DFT results

an index that was given by hand predicts that CuMgInTe3 (space group C2221) (gap: HSE06, wavelength: 248, period: 100, width: 30, height: 150) (remark: with an index that was given by hand) has a wire-grid polarizer extinction ratio at 248 nm of 43.3 dB, a WGP transmittance at 248 nm of 41 %, a thin-film refractive index (n) at λ = 248 nm of 2.83 and a film extinction coefficient at 248 nm of 1.41.
r²SCAN with independent particles and HSE06's gap, where absorption reaches 1 per μm gives the copper gallium aluminum selenide Cu₂GaAlSe₄ (space group I4̄) an absorption onset (α = 1 μm⁻¹) of 1.89 eV.
Slack's formula on r²SCAN's elastic constants gives the calcium hafnium oxide Ca₄HfO₆ (space group R3̄c) a phonon thermal conductivity at T = 300 K (Slack model) of 3.1 W m-1 K-1.
r²SCAN, Reuss's bound at 300 K gives scheelite-type zirconium germanate a bulk modulus (Reuss bound) at 300 K calculated with r²SCAN of 217.0 GPa. Experimentally, ZrGeO4 (I41/a) has a bulk modulus of 238 GPa (high-pressure angle-dispersive powder X-ray diffraction).